Calculated properties

We ran PW91 on TaMoN2 (P-6m2) (remark: doubtful: it includes the strain energy of another functional's geometry) and found that its formation energy is -0.93 eV per atom.
We ran DFT-LDA on cubic CsPbBr3 (Pm-3m) (remark: doubtful: it includes the strain energy of another functional's geometry) and found that its formation energy is -1.49 eV per atom.
We ran revPBE+D3(BJ) on monoclinic ordered MgGe₀.₅Si₀.₅N₂ (Pc, #7) (remark: doubtful: it includes the strain energy of another functional's geometry) and found that its formation energy is -0.99 eV per atom.
We ran RPBE on tetragonal BaPbTiSnO₆ (P4₂/mmc, #131) (remark: doubtful: it includes the strain energy of another functional's geometry) and found that its formation energy is -2.05 eV per atom.
We ran PBE+U on monoclinic Sr₂Ca₂Mn₉O₁₇ (C2, #5) and found that its formation energy is -2.35 eV per atom.
When hexagonal Zr₄ZnAlC₂ (P6̄m2, #187) is calculated with GGA-PBE, the formation energy is -0.63 eV per atom.
We ran DFT-LDA on CuZnO2 (R3m) (remark: doubtful: it includes the strain energy of another functional's geometry) and found that its formation energy is -1.12 eV per atom.
When a two-dimensional crystal of HgSnS₂ is calculated with PET-MAD-S 1.6 (machine-learned potential), the formation energy is -0.20 eV per atom.
We ran DFT-LDA on InWO2 (R-3m) (remark: doubtful: it includes the strain energy of another functional's geometry) and found that its formation energy is -1.42 eV per atom.
We ran DFT-LDA on hexagonal MoSeTe (P6̄m2, #187) and found that its formation energy is -0.43 eV per atom.
When tetragonal Mn₄FeNi₅ (P4/mmm, #123) is calculated with GGA-PBE, the formation energy is -0.02 eV per atom.
When trigonal Nb₂Pb₄C₃Ge₃ (P3m1, #156) is calculated with DFT-LDA (remark: doubtful: it includes the strain energy of another functional's geometry), the formation energy is 0.74 eV per atom.
We ran DFT-LDA on monoclinic Cr₃MnSe₄ (P2/m, #10) (remark: not the ground state; doubtful: it includes the strain energy of another functional's geometry) and found that its formation energy is -0.11 eV per atom.
We ran DFT-LDA on HgIn2Se4 (I-4) (remark: doubtful: it includes the strain energy of another functional's geometry) and found that its formation energy is -0.41 eV per atom.
When orthorhombic Fe₃CoPdNi (Amm2, #38) is calculated with PET-OMat-S (machine-learned potential), the formation energy is 0.00 eV per atom.
We ran GGA-PBEsol on hexagonal Na₂AlBC₂ (P6̄m2, #187) and found that its formation energy is 0.41 eV per atom.
When tetragonal NaBiZr₂O₆ (P4mm, #99) is calculated with MACE-MPA-0 (machine-learned potential), the formation energy is -2.66 eV per atom.
When cubic Na₃CaLuSe₄ (P4̄3m, #215) is calculated with GGA-PBE, the formation energy is -1.28 eV per atom.
When hexagonal ordered W₀.₅Mo₀.₅O₂ (P6̄m2, #187) is calculated with PBE+D3(BJ), the formation energy is -1.90 eV per atom.
We ran GGA-PBEsol on trigonal LiSrLaSn₃O₉ (P3m1, #156) (remark: doubtful: it includes the strain energy of another functional's geometry) and found that its formation energy is -2.13 eV per atom.
We ran MACE-MPA-0 (machine-learned potential) on Al5BN6 (P3m1) and found that its formation energy is -1.24 eV per atom.
When hexagonal MoReS₃Se (P6̄m2, #187) is calculated with WC (remark: doubtful: it includes the strain energy of another functional's geometry), the formation energy is -0.61 eV per atom.
When BaMoO3 (Pm-3m) is measured, the formation enthalpy is -1228 kJ/mol, or -2.546 eV/atom (cubic perovskite, powder, 298.15 K, oxygen bomb calorimetry). We ran r2SCAN meta-GGA on cubic perovskite BaMoO₃ and found that its formation energy is -2.66 eV per atom.
We ran GGA-PBEsol on SnSi5N8 (Pm) and found that its formation energy is -0.86 eV per atom.